Computed values

With DFT-PBEsol, we obtain for the (010) surface of Ta₂CSe [Imm2, No. 44] (9.7 Å thick film) a work function of 4.58 eV.
Calculations on the (11-20) surface of NiZnSe₂ [R-3m, No. 166] (3.6 Å thick film) with DFT (LDA) yield a work function of 5.18 eV.
With DFT-PBE, we obtain for a carbon atom occupying a nitrogen lattice site in willemite-II silicon nitride [I-43d, No. 220] (sublattice concentration 1/16) a lattice parameter a of 6.534 Å, a mean dopant–neighbour distance over the 3 closest atoms of 1.834 Å and a relative variation of the volume per atom of 1.195 %.
Calculations on a (001)-cut slab of Ru₂Al₃ (thickness ≈ 7 Å, Co substituted for the outermost Al) with DFT-PBEsol yield a work function of 4.50 eV.
Calculations on the (110) surface of Hf₂TiN₃ [I4/mmm, No. 139] (8.9 Å thick film) with SevenNet-0 (machine-learned potential) yield a γ_surf of 1.23 J/m^2.
Calculations on a neutral germanium-on-silicon antisite (site 2 of 3) in ordered Ge₀.₇Si₀.₃ [Cm, No. 8] (30-atom simulation cell) with DFT-PBEsol yield an average nearest-neighbor outward relaxation at the defect site of 0.039 Å and a largest displacement of a host atom of 0.042 Å.
With DFT-PBEsol, we obtain for the (0001) surface of ordered Si₀.₅Ge₀.₅ [P6₃/mmc, No. 194] (12.8-Å-thick slab passivated with hydrogen) a slab thickness between the outermost non-H nuclei of 10.30 Å and a minimum pair distance r_min (H atoms omitted) of 2.342 Å.
With PET-OMat-S (machine-learned potential), we obtain for Ni2GeSi [Pmn21] a G_VRH of 57.05 GPa, a Hill-averaged Young's modulus of 151.7 GPa, a VRH Poisson's ratio of 0.330, a longitudinal sound velocity v_l (polycrystalline) of 5.648 km s⁻¹, a polycrystalline shear wave velocity of 2.847 km s⁻¹ and a Debye temperature from elastic constants of 405.6 K.
With PBE+D3(BJ), we obtain for a nanosheet of CuTe₂Cl [P2₁/c, No. 14] (2-layer slab) an EA of 4.43 eV.
With DFT (LDA), we obtain for Mo2S3Se [P-6m2] a computed largest energy gap near the Fermi level of 0.835 eV and a computed HOMO-LUMO gap of 0.835 eV. Experiment gives Mo2S3Se (alloy, P63/mmc) an optical gap of 1.79 eV (1 layer, photoluminescence).
Calculations on RbKSn₂O₃ [R-3m, No. 166] with PBE+D3(BJ) yield a m_e* of 0.29 m₀.
Calculations on silicon [C2/m, No. 12] with DFT-r2SCAN yield a V/N of 20.9 Å3/atom. Experimentally, Si (Fd-3m) has a volume of 20.02 Å³/atom (298 K, diffraction).
With AM05, we obtain for HfZr₂CN₂ [P3m1, No. 156] a density of states within about 0.4 eV of the Fermi energy of 0.297 states/eV per atom.
With DFT-PBEsol, we obtain for NaLi3I4 [Pm-3m] a theoretical density of 4.130 g/cm^3, a mean nearest-neighbor separation of 3.026 Å, a lattice parameter a of 6.052 Å, an average distance between Na and its 6 nearest neighbours of 3.026 Å and an average distance between Li and its 6 nearest neighbours of 3.026 Å.
With PBEsol+D3(BJ), we obtain for the (110) surface of LiAg₂Cd [Fm-3m, No. 225] (6.9 Å thick film) a work function of 4.03 eV.
Calculations on Ni₃Sn₄ [C2/m, No. 12] with DFT-PBEsol yield a minimum nearest-neighbour distance of 2.517 Å.
With DFT-r2SCAN, we obtain for a germanium atom occupying a bismuth lattice site in Na₃BiO₄ [P2/c, No. 13] (sublattice concentration 1/4) a cell spin magnetic moment of 1 Bohr magnetons and a largest local magnetic moment (spin contribution) of 0.413 Bohr magnetons.
With DFT-PBE, we obtain for the (110) surface of C11b TaNi₂ (4.5 Å thick film) a density of states within about 0.2 eV of the Fermi energy of 0.693 states/eV per atom.
Calculations on Al₂InGa₃As₂N₄ [P1, No. 1] with PET-MAD-S 1.6 (machine-learned potential) yield a B_0 of 131 GPa.
With DFT (LDA), we obtain for the (100) surface of LaPd₂Sb₂ [P4/nmm, No. 129] (9.2 Å thick film) a work function of 4.38 eV.
Calculations on a nanosheet of 3R-molybdenum disulfide (number of layers: 1) with HSE06@PBE yield a computed minimum direct band gap of 2.304 eV.
Calculations on the (110) surface of CsCl-type LiAg [Pm-3m, No. 221] (13.5 Å thick film) with DFT-PBE yield a computed bandgap energy of 0.00 eV.
With DFT-PBE, we obtain for TiNbRu₂ [Fm-3m, No. 225] a density of states within about 0.4 eV of the Fermi energy of 0.870 states/eV per atom.
Calculations on the (11-20) surface of Mg3ZnS4 [P-6m2] (4.2 Å film) with DFT-PBEsol yield an E_vac − E_VBM of 5.99 eV.
With DFT-PBEsol, we obtain for the (11-20) surface of ordered Ga₀.₆Al₀.₄Sb [R3m, No. 160] (4.3 Å thick film) an E_vac − E_VBM of 4.95 eV.
Calculations on the (010) surface of CdHgZnTe3 [Imm2] (6.9 Å film) with DFT-PBE yield a γ_surf of 0.19 J/m^2.
With DFT-PBE, we obtain for the (001) surface of WMoC [P2₁/c, No. 14] (9.1 Å thick film) a work function of 4.28 eV.
With HSE06@PBE, we obtain for TlGaTe2 [I4/mcm] a computed minimum direct band gap of 0.921 eV.
Calculations on the (11-20) surface of Si₂CGe [R3m, No. 160] (8.5 Å thick film) with DFT (LDA) yield a density of states within about 0.2 eV of the Fermi energy of 0.201 states/eV per atom.
Calculations on RhCoNi₃ [Imm2, No. 44] with MACE-MPA-0 (machine-learned potential) yield a V/N of 11.8 Å3/atom.
Calculations on the (100) surface of ordered Hf₀.₅Zr₀.₅O₂ [P2₁, No. 4] (10.2 Å thick film) with DFT-PBE yield a computed minimum direct band gap of 3.515 eV.
With DFT-PBEsol, we obtain for Zn substituting for B in w-BN [P63mc] (1 in 18) (remark: doubtful) a cell spin magnetic moment of 0.381 Bohr magnetons and a largest local magnetic moment (spin contribution) of 0.044 Bohr magnetons.